DFT results

formula	symmetry	case	functional	result	measured
LaAu(111) surface	Cmcm	-	r2SCAN	electron work function 2.92 eV	-
LaW4O12	Im-3m	-	PBEsol	volume per atom 13.4 Å³/atom	-
MgZnS2	Pna21	-	DD-r²SCANH with spin-orbit coupling	calculated E_g 4.89 eV	-
MnGa7Al24N32	Cm	-	r2SCAN	formation energy -1.36 eV atom⁻¹	-
CaB2C2	I4/mcm	-	r2SCAN	bulk modulus B 142 GPa	-
LiCu3TiSe4	P-43m	-	HSE06	calculated E_g 2.20 eV	band gap 1.86 eV (powder, diffuse reflectance)
Ag16Zn8CoSn7Te8S24	Cm	-	r²SCAN+rVV10	bulk modulus B 59 GPa	-
Zr2Si	I4/mcm	dilute-limit Y incorporation	r2SCAN	enthalpy of solution of Y 0.63 eV; enthalpy of solution of Y at saturation 0.75 eV; change in crystal volume on incorporating a single yttrium impurity 6.6 Å3; binding energy of the yttrium–vacancy complex 0.26 eV	-
Ag2ZnSiS4	Pc	-	evGW0 from r²SCAN	evGW0 direct band gap 3.40 eV	band gap 3.28 eV (monoclinic, direct)
Zn3Se2S	Cc	-	derived from HSE06, and from the study of doping limits (r²SCAN, against HSE06's band edges)	width of the Fermi-level window between the doping limits 3.15 eV	-
rhombohedral zinc beryllium sulfide ZnBeS2	R3m, no. 160	substitutional Ag impurity at the Be site	r²SCAN, against HSE06's band edges	acceptor transition level relative to the valence band maximum 0.93 eV; depth of the defect's deepest level from the nearer band edge 0.93 eV	-
Cr4RhSn3(PO4)8	Cm	-	r²SCAN+U	formation energy -2.22 eV atom⁻¹	-
Sr3Cu2Ga3	C2/m	-	r2SCAN	volumetric mass density 4.94 g/cc; decomposition energy (negative if stable) 59 meV/atom; atomization energy per atom 3.04 eV atom⁻¹; Fermi-level density of states 0.49 per eV per atom	-
Sr3Co2O6	R-3c	-	HSE06	calculated smallest direct band-gap energy E_g,dir 2.69 eV	-
TlBiSe2(10-17) surface	R-3m	-	r²SCAN+rVV10	surface energy per unit area 0.39 J m-2	-
Zr6Al24C24O	P31m	NM calculation	r2SCAN	volumetric mass density 3.85 g/cc; atomization energy per atom 5.95 eV atom⁻¹; Fermi-level density of states 0.231 per eV per atom	-